Measurements on MgZnO2 (alloy, P63mc) find a band gap of 4.5 eV (film). PBE gives MgZnO2 (Cm) (+4.5% uniaxial strain along [010]) a calculated min. direct gap of 1.734 eV.
AM05 gives Pb2TiRuO6 (Pmm2) (remark: doubtful: the k-mesh, or the interpolation on it, may be too coarse) a density of states within about 0.2 eV of the Fermi energy of 0.394 states/eV per atom and a spin polarization near the Fermi level of 19.10 %.
GFN1-xTB (tight binding) gives wurtzite gallium nitride (P63mc) (biaxially strained by +1.5% in the (11-20) plane) an elastic strain energy of 3.550 meV per atom and a mean in-plane normal stress in the tension-positive convention of 2.873 GPa.
SevenNet-0 (machine-learned potential) gives Y2CuS4 (I4/mmm) (remark: without LO-TO splitting) a top zone-centre optical mode of 443 cm^-1.
PET-MAD-S 1.6 (machine-learned potential) predicts that Ba2ZrSnO6 (P4/mmm) (uniaxially strained by -1.5% along [001]) has a V/N of 14.4 Å^3/atom.
GFN1-xTB (tight binding) predicts that Ga5AlAs6 (Cm) has a V/N of 23.7 Å^3/atom.
PET-OMat-S (machine-learned potential) gives SnGe2Te3 (P1) (P1-ordered, unlike-pair fraction 56%) a V/N of 30.2 Å^3/atom.
PBE+D3(BJ) predicts that In2S3 (indium sulfide) (R-3m) (uniaxially strained by +1% along [1-100]) has an elastic strain energy of 0.618 meV per atom and a uniaxial stress (tension positive) of 0.910 GPa.